DFT results

formula  symmetry  theory  remark  result  expt.
Ga₂PtLa₂  C2/m, No. 12  r²SCAN  -  heat of formation -0.92 eV atom⁻¹  -
CuPt₂Co  Pmmm, No. 47  HSE06  -  computed energy gap 0.00 eV  -
Mn₂CuO₅  Cc, No. 9  r²SCAN+U  -  magnetic moment 0.62 μB/atom  -
Cd₂GeSe₄  I4̄, No. 82  r²SCAN+rVV10  -  minimum germanium–selenium bond distance d_min 2.37 Å; minimum cadmium–selenium bond distance d_min 2.65 Å  -
V₂La₃N₆  I4/mmm, No. 139  r²SCAN  metallic, and in good metals electrons carry most of the heat  electronic thermal conductivity κ_e at room temperature estimated using the Wiedemann-Franz law 10 W/mK; bulk/shear modulus ratio 1.87; longitudinal elastic wave velocity (v_l) 6.53 km s⁻¹; shear wave velocity 3.65 km s⁻¹; average sound velocity 4.06 km s⁻¹; T_Debye 504 K; amorphous limit of the lattice thermal conductivity 1.3 W/mK  -
AuCu₂Pd₆  Fmmm, No. 69  r²SCAN  -  PDOS(E_F) of palladium 4d orbitals per eV per atom of Pd 1.09; PDOS(E_F) of copper 3d orbitals per eV per atom of Cu 0.27; PDOS(E_F) of gold 5d orbitals per eV per atom of Au 0.43  -
Au₂PuSi₂  I4/mmm, No. 139  r²SCAN  -  mean atomic volume 18.7 A^3/atom  volume 18.42 Å³/atom (diffraction)
AgPd₂Ba₅  I4/mcm, No. 140  r²SCAN  -  reflectance (λ = 450 nm) 37 %; reflectance (λ = 550 nm) 52 %; reflectance (λ = 633 nm) 59 %; reflectance (λ = 650 nm) 59 %  -